Q: What does RPA@r2SCAN give for tetragonal Na2MgH4 (space group I4/mmm) (remark: doubtful: it includes the strain energy of another functional's geometry)?
A: The enthalpy of formation is -0.31 eV per atom.

Q: What does BEEF-vdW give for FePd6Ni2 (space group Fmmm) (-1.2% biaxial strain in the (001) plane)?
A: The electronic density of states near the Fermi level (within about 0.2 eV) is 0.840 states/eV per atom, the spin polarization P close to the Fermi level is -61.06 % and the max. atomic spin moment ms is 3.157 μ_B.

Q: What does r2SCAN meta-GGA give for orthorhombic aluminum titanate (Al2TiO5) (space group Pnnm) (lattice fixed to that of Al2SiO5)?
A: The hole effective mass mh* harmonically averaged over directions is 2.703 m₀.

Task: estimate the DFT (PBEsol) result for trigonal Ag2InGaO4 (space group P-31m).
Answer: enthalpy of formation -1.20 eV per atom

Task: estimate the r2SCAN meta-GGA result for tetragonal BeHgSnSe4 (space group I-4).
Answer: crystallographic density Dx 5.830 g/cm^3, nearest-neighbor distance averaged over all atoms 2.359 Å, a-axis length 5.864 Å, c 10.67 Å and ⟨dNN⟩ (Sn site, 4-fold coordination) 2.557 Å

Task: estimate the GAM result for triclinic silver(II) hexafluoroantimonate (AgSb2F12) (space group P-1) (+1.6% biaxial strain parallel to (001)) (remark: doubtful: the average over energy may be far from the value at the Fermi level itself, and can even change the other way).
Answer: electronic density of states near the Fermi level (within about 0.4 eV) 0.257 states/eV per atom

Task: estimate the HSE06 hybrid DFT result for GeSe (space group Pmma).
Answer: electronic density of states near the Fermi level (within about 0.2 eV) 0.019 states/eV per atom

Q: What does r2SCAN meta-GGA give for tetragonal Mg2ZrTiPd4Bi4 (space group I-4)?
A: The crystallographic density Dx is 9.047 g/cm^3, the nearest-neighbor distance averaged over all atoms is 2.747 Å, the a-axis length is 6.418 Å, the c is 12.92 Å and the ⟨dNN⟩ (Pd site, 8-fold coordination) is 2.787 Å.

Q: What does HISS give for HoFe3B2 (space group P6/mmm)?
A: The calculated band gap is 0.00 eV.

Q: What does PBEsol+SOC give for Ni5Cu3 (space group Cmmm)?
A: The electronic density of states near the Fermi level (within about 0.2 eV) is 1.235 states/eV per atom, the max. atomic spin moment ms is 0.447 μ_B and the magnitude of the largest atomic orbital magnetic moment is 0.037 μ_B.

Task: estimate the HSE06 hybrid DFT result for Ga2AlBN4 (space group P-6m2).
Answer: calculated minimum direct band gap 2.313 eV

Q: What does DFT (PBEsol) give for orthorhombic SrCo2Ga2 (space group Fddd)?
A: The bulk modulus B is 82 GPa.

Task: estimate the TASK result for C20H10Br8O4 (space group P-1) (remark: doubtful).
Answer: average electron effective mass 2.34 m₀

Q: What does HSE06+D3(BJ) give for rhombohedral WSnS2Se2 (space group R3m) (P = 1.5 GPa) (remark: doubtful)?
A: The calculated minimum direct band gap is 1.647 eV.

Task: estimate the DFT (PBEsol) result for tetragonal Mg2ZnO3 (space group I4/mmm).
Answer: εs 13.7

Q: What does MACE-MPA-0 (machine-learned potential) give for ZnTa2O6 (space group P42/mnm) (+0.5% biaxial strain in the (100) plane)?
A: The volume per atom is 11.9 Å3/atom.
In the lab, unstrained ZnTa2O6 (Pbcn) shows a volume of 11.32 Å³/atom (diffraction).